Computed values

BaAg2Sn2 (space group I4/mmm) (-1.5% biaxial strain in the (100) plane) was studied in PBEsol, where its computed bandgap equals 0.0 eV.

L12 TaIr3 (space group Pm-3m) (at 4 GPa) was studied in r2SCAN (remark: without LO-TO splitting), where its maximum zone-center phonon frequency (no LO-TO splitting) equals 183 cm-1.

CuPd2Al4 (space group Cmmm) was studied in rev-vdW-DF2, where its density of states within about 0.2 eV of the Fermi energy equals 0.278 states/eV per atom.

Within LDA, CdO (cadmium(II) oxide) (space group R3m) is found to have an atomic volume of 16 Å3/atom. In experiments on CdO (Fm-3m), the volume is 12.95 Å³/atom (diffraction).

IrPtAl2 (space group Cmme) was studied in r2SCAN, where its λ_ep equals 0.500 and its electron mean free path λ (300 K) equals 6.128 nm.

Hf2FePd9 (space group P-3m1) was studied in PBEsol (remark: not the ground state), where its incompressibility equals 200 GPa.

Within r2SCAN, Ta2V2CN (space group Pm) is found to have a λ_ep of 0.434 and an electron mean free path λ (300 K) of 5.230 nm.

Mg2ZrPd (space group P4/mmm) was studied in HSE12, where its computed bandgap equals 0.0 eV.

LaTiNiAs2 (space group I-4m2) was studied in r2SCAN-L, where its formation energy from the elements equals -1.0 eV per atom.

Within LDA, AgAlGe (space group F-43m) is found to have a density of states within about 0.2 eV of the Fermi energy of 0.233 states/eV per atom, an average electron speed at the Fermi level of 8.489 10⁵ m/s, an elastic tensor component C11 of 88.07 GPa, an elastic tensor component C12 of 83.46 GPa and an elastic tensor component C44 of -4.68 GPa.

Zr4CN3 (space group I4/mmm) was studied in PBEsol (remark: without LO-TO splitting), where its maximum zone-center phonon frequency (no LO-TO splitting) equals 575 cm-1.

Within r2SCAN, ordered Ge0.1Si0.9 (space group R3m) is found to have a m_h* (harmonic average over directions) of 0.209 m_e.

Within HSE06, Fr2Na3BrCl4 (space group Cm) (remark: doubtful: it includes the strain energy of another functional's geometry) is found to have a Fr2Na3Br5–Fr2Na3Cl5 mixing energy (C2/m endmembers as reference) of 3.292 meV atom⁻¹.

La2ZrTaGe2 (space group Immm) was studied in optB88-vdW, where its density of states within about 0.2 eV of the Fermi energy equals 1.011 states/eV per atom.

Y2ZnGeN4 (space group I-4) (lattice fixed to that of Sc2ZnGeN4) was studied in HSE06, where its min. optical phonon freq. at Γ (imag. as negative) equals 117.5 cm-1.

Within LDA, MgZn3S2Te2 (space group Pm) is found to have a computed bandgap of 0.5 eV.